## zinc-blende cadmium sulfide (space group F-43m, #216), +1.6% [111] uniaxial strain
LDA results
remark: doubtful
mean electronic relative permittivity: 6.644
long-wavelength refractive index (mean over directions): 2.578
observed: unstrained CdS (hawleyite, F-43m): refractive index 2.5 (at 589 nm); unstrained CdS (zincblende, F-43m): electronic permittivity 5.27

## γ-Ge3N4 (space group Fd-3m)
GGA-PBEsol results
mean electronic relative permittivity: 6.931
long-wavelength refractive index (mean over directions): 2.633
birefringence (extraordinary less ordinary index): 0.000
observed: refractive index 2.4 (Brillouin scattering combined with laser ultrasonics)

## rhombohedral Zn3InAlS6 (space group R3, #146)
r²SCAN results
mean electronic relative permittivity: 5.213
long-wavelength refractive index (mean over directions): 2.283
birefringence (extraordinary less ordinary index): 0.023

## orthorhombic Hg2ZnSSe2 (space group Imm2, #44)
HLE16 results
remark: doubtful
mean electronic relative permittivity: 7.147
long-wavelength refractive index (mean over directions): 2.673

## Sr2Ca2Mg2P2BiSb (space group Cm)
r²SCAN results
remark: doubtful
mean electronic relative permittivity: 8.255
long-wavelength refractive index (mean over directions): 2.873

## rhombohedral Ir4As4Te3Se (space group R3, #146)
r²SCAN results
mean electronic relative permittivity: 16.78
long-wavelength refractive index (mean over directions): 4.097

## InGaY2N4 (space group R3m), +3.6% uniaxial strain along [11-20]
r²SCAN results
remark: doubtful
mean electronic relative permittivity: 6.931
long-wavelength refractive index (mean over directions): 2.633

## tetragonal CuYGeS4 (space group I-4, #82)
GGA-PBEsol results
remark: doubtful
mean electronic relative permittivity: 9.668
long-wavelength refractive index (mean over directions): 3.109

## rhombohedral Ba3Cd3SbAs2H3 (space group R3, #146), lattice parameters set to Ba3Mg3SbAs2H3 values
GGA-PBEsol results
remark: doubtful
mean electronic relative permittivity: 11.90
long-wavelength refractive index (mean over directions): 3.450

## CsMg4PAs2 (space group P4/mmm), at 1.5 GPa
GGA-PBEsol results
remark: doubtful
mean electronic relative permittivity: 7.655
long-wavelength refractive index (mean over directions): 2.767

## PbTa2O6 (space group P4/mmm), +2.25% uniaxial strain along [001], other dimensions held
GGA-PBEsol results
mean electronic relative permittivity: 6.131
long-wavelength refractive index (mean over directions): 2.476
birefringence (extraordinary less ordinary index): -0.088

## orthorhombic Li3BrCl2 (space group Imm2, #44)
r²SCAN results
mean electronic relative permittivity: 2.494
long-wavelength refractive index (mean over directions): 1.579

## orthorhombic SrYAuSeTe2 (space group Cmcm, #63)
GGA-PBEsol results
remark: doubtful
mean electronic relative permittivity: 10.79
long-wavelength refractive index (mean over directions): 3.284

## monoclinic Mg2Sb2Se3SI2 (space group Cm, #8)
r²SCAN results
mean electronic relative permittivity: 7.656
long-wavelength refractive index (mean over directions): 2.767

## monoclinic In4Al3P6As (space group Cm, #8), lattice parameters set to In4Al3P6Sb values
GGA-PBEsol results
remark: doubtful
mean electronic relative permittivity: 10.28
long-wavelength refractive index (mean over directions): 3.206

## InGaS2Te (space group Cc)
GGA-PBEsol results
mean electronic relative permittivity: 6.628
long-wavelength refractive index (mean over directions): 2.575

## orthorhombic KZnAuSe2 (space group Cmme, #67)
GGA-PBEsol results
remark: doubtful
mean electronic relative permittivity: 6.566
long-wavelength refractive index (mean over directions): 2.562

## orthorhombic Cs2Pb2I3Cl2Br (space group Amm2, #38)
r²SCAN results
mean electronic relative permittivity: 4.392

## orthorhombic CsK2Br3 (space group Immm, #71)
LDA results
mean electronic relative permittivity: 2.629
long-wavelength refractive index (mean over directions): 1.621

## trigonal CdMg2O3 (space group P3m1, #156)
EV93 results
mean electronic relative permittivity: 3.564
long-wavelength refractive index (mean over directions): 1.888

## tetragonal lutetium phosphate (LuPO4) (space group P4/nbm, #125)
r²SCAN+D3(BJ) results
mean electronic relative permittivity: 3.494
long-wavelength refractive index (mean over directions): 1.869
birefringence (extraordinary less ordinary index): -0.015
observed: LuPO4 (I41/amd): refractive index 1.675 (at 589 nm, in the basal plane)

## orthorhombic CsH2P (space group Amm2, #38)
r²SCAN+D3(BJ) results
mean electronic relative permittivity: 3.622
long-wavelength refractive index (mean over directions): 1.903

## orthorhombic yttrium fluorosulfide (YSF) (space group Pnma, #62)
r²SCAN results
mean electronic relative permittivity: 4.156
long-wavelength refractive index (mean over directions): 2.039

## Ba3SiS4O (space group R3m)
GGA-PBEsol results
mean electronic relative permittivity: 4.716
long-wavelength refractive index (mean over directions): 2.172
birefringence (extraordinary less ordinary index): -0.163